Simulation summary

compound; space group; system; theory; remark; result; experimental value
SrSn2As2; R-3m, No. 166; -; r²SCAN; -; "D_calc 5.621 g/cm³; average distance from each atom to its closest neighbor 2.872 Å; cell parameter a 4.243 Å; cell length c 26.99 Å; average distance from the Sr site to its 6 nearest neighbors 3.154 Å"; a = 4.204, c = 26.726 Å (diffraction)
Al2PSb; P3m1, No. 156; -; GW (G0W0 from PBE); -; calculated band gap 1.1 eV; -
KScZr2O6; P4/mmm, No. 123; -; LDA; doubtful; conduction-band effective mass 0.75 m₀; -
CdPtAgGa; F-43m, No. 216; -; MACE-MPA-0 (machine-learned potential); -; "single-crystal elastic constant C11 83.86 GPa; single-crystal elastic constant C12 112.8 GPa; single-crystal elastic constant C44 -7.89 GPa"; -
NiCuIn; P3m1, No. 156; P = 10 GPa; r²SCAN; -; N(E) within ~0.4 eV of E_F 0.451 states/eV per atom; -
SiGe; R3, No. 146; -; PBE; -; calculated band gap 0.0 eV; Si0.5Ge0.5 (alloy, amorphous): optical gap = 1.43 eV (film, hydrogenated a-Si,Ge:H, about 50 at.% Ge, magnetron sputtered, Tauc plot)
LaIrGe3; I4mm; -; LDA; -; N(E) within ~0.2 eV of E_F 0.306 states/eV per atom; -
Sn3Ge5; Cm, No. 8; [010], [100] shear strain component = +4.5%; r²SCAN; -; "N(E) within ~0.2 eV of E_F 0.116 states/eV per atom; strain-induced change in total energy 4.924 meV per atom; shear stress σ_s 1.262 GPa"; -
Mo2S3Se; P3m1; -; HSE06@PBE; -; calculated direct band gap 1.879 eV; -
W7Cr; C2/m; -; RPBE; -; volume per atom 16 Å3/atom; -
CoAu3AgCd3; P4mm; -; PET-OMat-S (machine-learned potential); -; bulk modulus K 97 GPa; -
B2 MgAg; Pm-3m; +1.5% uniaxial strain along [110]; PET-OMAD-S (machine-learned potential); -; "strain-induced change in total energy 0.796 meV per atom; uniaxial stress (+ tensile, − compressive) 1.016 GPa"; -
hexagonal GaN; -; +3% equibiaxial strain in (0001); GW (G0W0 from PBE); -; calculated direct band gap 2.041 eV; unstrained GaN (P63mc): band gap = 3.45 eV (298 K, direct)
GaAlO3; R3m; -; PBE+D3; -; conduction-band effective mass 0.32 m₀; -
ZrTiPd2Sn2; P-4m2; at 2 GPa; r²SCAN; -; wavenumber of the lowest-lying optical phonon at the Brillouin zone centre (negative if imaginary) 103.4 cm⁻¹; -
ZrN; P6_3/mmc, No. 194; -1.5% equibiaxial strain in (11-20); PET-MAD-S 1.6 (machine-learned potential); -; volume per atom 12 Å3/atom; unstrained ZrN (Fm-3m): volume = 11.99 Å³/atom (diffraction)
B2 RhAl; Pm-3m; -; PBEsol; -; "N(E) within ~0.2 eV of E_F 0.276 states/eV per atom; average Fermi velocity 5.631 10⁵ m/s; isotropic shear modulus μ (Hill approximation) 95.91 GPa; Young's modulus (Voigt–Reuss–Hill average) 249.5 GPa; single-crystal elastic constant C11 305.1 GPa; single-crystal elastic constant C12 160.4 GPa"; -
NbVCo3Cu3; P-4m2, No. 115; -; SevenNet-l3i5 (machine-learned potential); without LO-TO splitting; top zone-centre optical mode 265 cm⁻¹; -
TlAlPAs; P3m1, No. 156; -; PBEsol; -; formation energy per atom -0.1 eV per atom; -
Hg2SSe; R3m; -; PBEsol; -; "D_calc 7.808 g/cm³; average distance from each atom to its closest neighbor 2.575 Å; cell parameter a 4.251 Å; cell length c 20.88 Å; average distance from the Hg site to its 4 nearest neighbors 2.607 Å"; -
Zn2STe; P3m1; at 1 GPa; Stillinger-Weber (force field); without LO-TO splitting; top zone-centre optical mode 424 cm⁻¹; -
C11b NbSi2; -; -0.5% equibiaxial strain in (001); PBE; without LO-TO splitting; top zone-centre optical mode 324 cm⁻¹; -
berlinite (AlPO4); P3121; -2.4% biaxial strain in the (11-20) plane, other dimensions held; GLLB-SC; -; calculated direct band gap 10.17 eV; -
TiPtSi; Pnma, No. 62; in the ZrPtSi lattice; PBEsol; -; "average distance from each atom to its closest neighbor 2.548 Å; average distance from the Ti site to its 15 nearest neighbors 3.036 Å"; -